Calculated properties

## tetraberyllium boride (P4/nmm)
r²SCAN results
volume: 8 Å³/atom
experiment: volume = 8.00 Å³/atom (diffraction)

## lanthanum oxytelluride (I4/mmm)
r²SCAN results
electronic permittivity by r2SCAN: 6.20

## BaTeCl6 (R-3)
r2SCAN+rVV10 results
highest vibration at Γ, without the longitudinal shift: 290 cm⁻¹
strongest Raman line between 120 and 400 cm⁻¹: 150 cm⁻¹
scattering efficiency of the strongest Raman line between 120 and 400 cm⁻¹: 669.0 10⁻⁹ per cm and steradian
scattering efficiency of all the Raman lines between 120 and 400 cm⁻¹, longitudinal ones aside: 1894.0 10⁻⁹ per cm and steradian
share of the strongest Raman line between 120 and 400 cm⁻¹ in the spectrum's area: 33 %

## Cs2MgSnH6 (Fm-3m)
HSE06 results
volume: 17 Å³/atom

## TbPd2P2 (I4/mmm)
a learned potential, at 300 K with vibrations, on a structure that the potential relaxed and DFT didn't results
volume at 300 K with vibrations by a learned potential: 16.37 Å³ per atom

## RaBrF (P4/nmm), temperature: 300
r²SCAN results
share of the heat-carrying phonons' scattering that is by four-phonon collisions at 300 K by the Boltzmann equation in r2SCAN: 16 %
free path beyond which half of the heat is carried at 300 K by the Boltzmann equation in r2SCAN: 13.7 nm

## BiThTe (P4/nmm)
r2SCAN+rVV10 results
net moment: 0.0 μB/atom

## NaScSi2O6 pyroxene
r²SCAN results
static permittivity: 8